First-principles data

We ran r²SCANh on MgAs4O8 (P-1) and found that its strong-absorption onset (α = 10 μm⁻¹) is 3.830 eV, its reflectance at 589 nm is 12.55 %, its refractive index n (λ = 589 nm) is 2.097, its imaginary part of the refractive index at 589 nm is 0.000, its refractive index n (λ = 193 nm) is 2.255 and its imaginary part of the refractive index at 193 nm is 0.814. When HfNi4S4 (I-42m) is calculated with PET-MAD-S 1.6 (machine-learned potential), the volume per atom is 16 Å^3/atom. When Cu2HgSiSeTe3 (Cm) (67% unlike-species pairs, Cm ordering) is calculated with DFT-r2SCAN, the volume per atom is 27 Å^3/atom. When Ba5SrLa2Sn8 (I4/mmm) is calculated with DFT (LDA), the DOS within ~0.4 eV of EF is 0.727 states/eV per atom. When BaAlAsPO8 (P3m1) (sheared by +5.4% between the [1-100] and [0001] axes) is calculated with AM05, the DOS within ~0.4 eV of EF is 0.515 states/eV per atom. We ran DFT (LDA) on MgZnO2 (I-42d) (-0.75% isotropic strain within the (001) plane) and found that its strain energy Es is 0.376 meV atom⁻¹ and its average in-plane normal stress (+ tensile, − compressive) is -0.727 GPa. We ran DFT-PBEsol on Ti3MoC3N (R3m) and found that its DOS within ~0.2 eV of EF is 0.371 states/eV per atom, its G_VRH is 206.8 GPa, its VRH Young's modulus is 504.1 GPa, its stiffness matrix element C11 is 569.5 GPa, its stiffness matrix element C12 is 148.4 GPa and its stiffness matrix element C13 is 179.5 GPa. When SiS2 (I-42d) is measured, the volume is 21.34 Å³/atom (diffraction). When SiS2 (silicon(IV) sulfide) (C2/m) is calculated with rev-vdW-DF2, the volume per atom is 17 Å^3/atom. When ZrTiN2 (C2) (-4.5% isotropic strain within the (010) plane) is calculated with PET-MAD-S 1.6 (machine-learned potential), the strain energy Es is 68.42 meV atom⁻¹ and the average in-plane normal stress (+ tensile, − compressive) is -24.06 GPa. We ran DFT-PBEsol on Al5N2PAs2 (R3m) (10% unlike-species pairs, R3m ordering) and found that its formation energy from the elements is -0.5 eV per atom. When HfZr2Ru4Ge2Si2 (Immm) (lattice parameters set to HfZr2Ni4Ge2Si2 values) is calculated with DFT-PBEsol, the Debye characteristic temperature from elastic data is 377.8 K. When LuAg2O4 (I4_1/a) is calculated with DFT-r2SCAN, the calculated Eg is 0.0 eV. We ran optPBE-vdW on FeRuGa (Cm) (remark: not the ground state; doubtful: it includes the strain energy of another functional's geometry) and found that its formation energy from the elements is -0.1 eV per atom. We ran PBEsol+D3 on Ca2BiSbO6 (R-3) and found that its electron effective mass is 0.60 m₀. When SrBi4O6Br2 (I4/mmm) is calculated with rVV10, the DOS within ~0.4 eV of EF is 0.202 states/eV per atom, the G_VRH is 26.44 GPa, the VRH Young's modulus is 66.70 GPa, the stiffness matrix element C11 is 116.5 GPa, the stiffness matrix element C12 is 65.70 GPa and the stiffness matrix element C13 is 24.51 GPa. When PdPtBi2O8 (P2/m) (+0.5% isotropic strain within the (100) plane) is calculated with DFT-PBEsol, the lattice parameter a is 4.731 angstrom, the length of lattice vector b is 6.703 angstrom, the unit-cell edge length c is 4.867 angstrom, the density is 9.118 g/cc, the average distance from each atom to its closest neighbor is 2.029 angstrom and the shortest O nearest-neighbour distance is 1.965 angstrom.